DFT results

[DFT (r2SCAN)] B3Ba5FO9 (Pnma, orthorhombic): formation energy = -3.1 eV/atom
[HSE06+D3] B2 CoTi: magnetic moment = 0.4 μB/atom
[HSE06+D3] post-perovskite CaO3Pt: lattice constant a = 3.095 Å, lattice constant b = 9.809 Å, lattice constant c = 7.261 Å [lab value: a = 3.126, b = 9.92, c = 7.351 Å (diffraction, on the paper's own axes)]
[PET-OMATPES (a learned potential that was trained on r2SCAN), at its own relaxed structure and not DFT's] vysotskite (PdS) (P42/m): formation energy = -0.5 eV/atom [lab value: formation enthalpy -75 kJ/mol]
[r2SCANh] inverse Heusler CoFe2Ga: lattice constant a = 5.766 Å
[r2SCAN+D3] LiH (Fm-3m): electronic permittivity = 3.95 [lab value: electronic permittivity 3.6 (NaCl type, infrared reflectivity oscillator fit)]
[BEEF-vdW] periclase (magnesia): formation energy = -2.7 eV/atom [lab value: formation enthalpy -601.7 kJ/mol (298 K, Kubaschewski thermochemical tables)]
[HSE06+D3] GeTe4Zr (Cmc21, orthorhombic): volume = 27 Å³/atom [lab value: volume 29.04 Å³/atom (150 K, diffraction)]
[DFT (PBEsol)] 2H-tin(IV) sulfide: electronic permittivity = 7.45 [lab value: electronic permittivity 7.6 (in the basal plane, infrared reflectivity)]
[r2SCANh] xenotime thulium orthophosphate (remark: 4f levels left out): computed least direct gap = 7.99 eV
[r2SCANh] type-IX clathrate Ba6Ge25 (remark: perhaps far from converged in the k-mesh): Debye temperature = 244 K [lab value: Debye temperature 310 K (type-IX clathrate, calorimetric, heat capacity)]
[MS2] hexagonal Laves phase Fe2Nb: magnetic moment = 0.9 μB/atom